compound  space group  system  functional  volume [Å³/atom]  expt.
Cd₀.₈₈₆Hg₀.₁₁₄Te  F4̄3m, #216  random substitutional alloy  r2SCAN+rVV10  35  -
CuTi1.5Co0.5S4  Fd-3m  random alloy  r2SCAN  17  -
Lu0.75Sc0.25VO4  I41/amd  random alloy  r2SCAN  12  -
InTe  Pm3̄m, #221  -  r2SCAN+rVV10  28  InTe (Fm-3m): volume 29.22 Å³/atom (diffraction)
Zr₅Pd₉P₇  Amm2, #38  -  r2SCAN  16  volume 15.57 Å³/atom (diffraction)
Al₀.₇₄₆Pd₀.₂₅₄  Fm3̄m, #225  random substitutional alloy  r2SCAN  15  -
CsF·2H₂O  Pmc2₁, #26  -  r2SCAN+rVV10  13  -
Y₀.₂₅Ta₀.₇₅B₂  P6/mmm, #191  random substitutional alloy  r2SCAN  10  -